Mn2CoGa (F-43m); HSE06; magnetization M 2.51 μ_B/atom; vs measured: saturation moment per atom = 0.5125 μB (polycrystal, 5 K, SQUID VSM magnetisation)
AuSiAs (R3m); PET-OMat-S (machine-learned potential); lowest ω_opt(Γ) (< 0 if imaginary) 77.93 1/cm
TiRuIr6 (P4/mmm); HSE06; ΔHf -0.41 eV per atom
VMo2 (Cmcm); SevenNet-0 (machine-learned potential) (remark: doubtful: it relaxed to a cell whose proportions differ from the given one's by over 8%); ΔHf -0.06 eV per atom
La2C (P-3m1); r2SCAN-L; atomic volume 27.8 A^3/atom
NiAs-type AlAs (P6_3/mmc); PET-MAD-S 1.6 (machine-learned potential); atomic volume 18.2 A^3/atom; vs measured: AlAs (F-43m): volume = 22.67 Å³/atom (diffraction)
Cs2NaInBr6 (Fm-3m); r2SCAN; maximum zone-centre phonon frequency ω_max of the modelled cell 179.0 1/cm
Li3Sb (Fm-3m); HSE06; computed electronic band gap 1.20 eV; vs measured: band gap = 1.25 eV (β)
Ta2Si (I4/mcm), +2.4% uniaxial strain along [100]; r2SCAN (remark: without LO-TO splitting); highest optical phonon frequency at Γ 441 1/cm
Fe2Pt3 (I4/mmm), lattice parameters set to Fe2Ni3 values; AM05; D(E) averaged from about 0.2 eV below to about 0.2 eV above EF 1.204 states/eV per atom; near-EF spin polarization 17.03 %; highest spin moment of any atom 2.006 μB
ScBiSb2Se2Te4 (Pm), (010) in-plane biaxial strain of +1%; rVV10 (remark: without LO-TO splitting); highest optical phonon frequency at Γ 210 1/cm
ZrCoNiSi2 (I-4m2); HSE06; S-wave velocity of the polycrystalline material 4.013 km s⁻¹; θD from elastic constants 554.7 K
BaIn2S2Se2 (Cccm); AM05; harmonic average of the effective mass of holes over crystal directions 0.677 m₀
alpha-Ta, (111) in-plane biaxial strain of -0.5%; HSE06; atomic volume 18.0 A^3/atom; vs measured: unstrained Ta (Im-3m): volume = 18.01 Å³/atom (diffraction)
Mo3Rh (P6_3/mmc), lattice parameters set to Ru3Rh values; AM05; D(E) averaged from about 0.2 eV below to about 0.2 eV above EF 1.180 states/eV per atom
Li6PO5Cl (F-43m); DSH; computed electronic band gap 9.44 eV